Calculated properties

PBE gives RuNb2CN2 (C2/m) (at 8 GPa) an a of 17.43 angstrom, a lattice parameter b of 3.131 angstrom, a lattice parameter c of 5.276 angstrom, a crystal density of 8.195 g/cc, a mean nearest-neighbour (NN) spacing of 2.043 angstrom and a mean Ru-site bond distance (CN = 6) of 2.264 angstrom.
PBEsol gives the hafnium titanium silicide HfTi$_{2}$Si$_{3}$ (Cmmm) an a of 3.694 angstrom, a lattice parameter b of 4.317 angstrom, a lattice parameter c of 11.38 angstrom, a crystal density of 6.564 g/cc and a mean nearest-neighbour (NN) spacing of 2.623 angstrom.
PBEsol predicts that intermetallic PtCd$_{2}$Zn (P4/mmm) (uniaxial strain ε = +2% along [001]) has an a of 3.452 angstrom, a lattice parameter c of 5.773 angstrom, a crystal density of 11.72 g/cc, a mean nearest-neighbour (NN) spacing of 2.832 angstrom, a shortest Pt–neighbor distance in the first coordination shell of 2.828 angstrom and a longest Pt–neighbour distance in the first coordination sphere of 2.887 angstrom.
PBEsol predicts that intermetallic In$_{3}$Ga (Cmmm) has an a of 4.550 angstrom, a lattice parameter b of 4.918 angstrom, a lattice parameter c of 8.460 angstrom, a crystal density of 7.265 g/cc, a mean nearest-neighbour (NN) spacing of 3.047 angstrom and a shortest In–neighbor distance in the first coordination shell of 2.984 angstrom.
PBE predicts that Th2S3-type Ti$_{2}$O$_{3}$ (Pnma) ((001)-plane biaxial strain: +2%) has an a of 8.036 angstrom, a lattice parameter b of 2.910 angstrom, a lattice parameter c of 8.073 angstrom, a crystal density of 5.057 g/cc, a mean nearest-neighbour (NN) spacing of 2.048 angstrom and a shortest O–neighbor distance in the first coordination shell of 2.009 angstrom. In the lab, Ti2O3 (Pnma) shows a = 7.825, b = 2.851, c = 8.097 Å (powder, X-ray diffraction, on the paper's own axes). In the lab, unstrained Ti2O3 (hexagonal, R-3c) shows a density of 4.6 g/cm³ (theoretical density).
PBEsol gives BaPd$_{2}$CTe (P4mm) an a of 3.912 angstrom, a lattice parameter c of 6.730 angstrom, a crystal density of 7.898 g/cc, a mean nearest-neighbour (NN) spacing of 2.506 angstrom, a shortest Pd–neighbor distance in the first coordination shell of 2.146 angstrom and a longest Pd–neighbour distance in the first coordination sphere of 2.146 angstrom.
PBEsol predicts that Zr$_{2}$GeSiS$_{2}$ (P$\bar{4}$m2) ((001)-plane biaxial strain: +1.6%) has an a of 3.617 angstrom, a lattice parameter c of 7.923 angstrom, a crystal density of 5.564 g/cc, a mean nearest-neighbour (NN) spacing of 2.644 angstrom, a shortest Ge–neighbor distance in the first coordination shell of 2.558 angstrom and a longest Ge–neighbour distance in the first coordination sphere of 2.830 angstrom.
PBEsol predicts that the titanium platinum iridium silicide TiPtIr$_{2}$Si$_{4}$ (Pm) (uniaxial strain ε = -1.5% along [001]) has an a of 5.432 angstrom, a lattice parameter b of 3.601 angstrom, a lattice parameter c of 6.020 angstrom, a crystal density of 10.43 g/cc, a mean nearest-neighbour (NN) spacing of 2.422 angstrom and a shortest Ir–neighbor distance in the first coordination shell of 2.360 angstrom.
PBE gives the sodium bismuth oxide NaBiO$_{2}$ (P4mm) (under 2.5 GPa) an a of 4.118 angstrom, a lattice parameter c of 3.601 angstrom, a crystal density of 7.178 g/cc, a mean nearest-neighbour (NN) spacing of 2.245 angstrom, a shortest Na–neighbor distance in the first coordination shell of 2.285 angstrom and a longest Na–neighbour distance in the first coordination sphere of 2.285 angstrom.
PBE+D3(BJ) gives ZrSn$_{3}$S$_{4}$Se$_{4}$ (P3m1) ((0001)-plane biaxial strain: +2.4%) an a of 3.813 angstrom, a lattice parameter c of 23.32 angstrom, a crystal density of 5.042 g/cc, a mean nearest-neighbour (NN) spacing of 2.658 angstrom, a shortest S–neighbor distance in the first coordination shell of 2.620 angstrom and a longest S–neighbour distance in the first coordination sphere of 2.629 angstrom.
PBE+D3(BJ) predicts that In3GaSe3S (P3m1) (+1.5% biaxial strain in the (0001) plane) has an a of 3.988 angstrom, a lattice parameter c of 16.15 angstrom, a crystal density of 5.099 g/cc, a mean nearest-neighbour (NN) spacing of 2.600 angstrom, a shortest In–neighbor distance in the first coordination shell of 2.558 angstrom and a longest In–neighbour distance in the first coordination sphere of 2.790 angstrom.
PBEsol predicts that FePI (Pmn21) (+1% uniaxial strain along [010]) has an a of 3.529 angstrom, a lattice parameter c of 5.854 angstrom, a crystal density of 6.663 g/cc, a mean nearest-neighbour (NN) spacing of 2.355 angstrom and an average strain perpendicular to the loading direction of -0.237 %.